Formula; Space group; experimental value; Method; Remark; Result
rhodochrosite (manganese carbonate); R-3c, #167; -; HSE06+D3; "D3 may have made this false; in its own antiferromagnetic order"; magnetic moment per atom 0.00 μB per atom
ReO3-type scandium fluoride; -; -; PBE; -; ion-clamped dielectric constant 2.23
δ-aluminum oxyhydroxide; Pmn2_1, #31; -; B3LYP; -; calculated smallest direct gap 8.00 eV
NdFeO3; Pnma; -; PBEsol; "in its own antiferromagnetic order; 4f moments left out"; magnetic moment per atom 0.00 μB per atom
filled skutterudite Fe4P12Pr; -; -; PBE; 4f moments left out; Fe spin magnetic moment ms 0.00 μ_B
palladium thiophosphate; P-3m1, #164; band gap 2.2 eV; HSE06+D3; -; calculated energy band gap 2.60 eV
LaPd2As2; I4/mmm; -; r2SCAN+D4; -; "a 4.317 angstrom; c lattice constant 10.399 angstrom"
minium (red lead); -; formation enthalpy -718.4 kJ/mol (298.15 K); r2SCAN+D4; -; E_form -1.20 eV/atom
cubic Laves phase lanthanum dialuminide; -; C11 144 GPa; rev-vdW-DF2; -; "orientation-averaged shear modulus G 46.0 GPa; E_iso 113 GPa; Poisson coefficient ν in the isotropic approximation 0.228; C11 142 GPa; C12 33.0 GPa; C13 33.0 GPa"
CsCl-type thallium bromide; Pm-3m, #221; shear modulus 8.9 GPa, Young's modulus 24 GPa, Poisson's ratio 0.32, C11 37.8 GPa (cubic, single crystal, 293 K), C12 14.58 GPa (cubic, single crystal, 298 K); MS2; -; "orientation-averaged shear modulus G 10.5 GPa; E_iso 27.7 GPa; Poisson coefficient ν in the isotropic approximation 0.315; C11 41.9 GPa; C12 16.4 GPa; C13 16.4 GPa"
euclase (AlBeHO5Si); -; bulk modulus 159 GPa (euclase, single crystal, isothermal, pressure derivative assumed 4, static compression); r2SCAN, Reuss's bound at 300 K; -; compression modulus 152 GPa
Na2Ti2Sb2O; I4/mmm; volume 20.40 Å³/atom (diffraction); optB86b-vdW; -; average volume per atom 20.1 Å³ per atom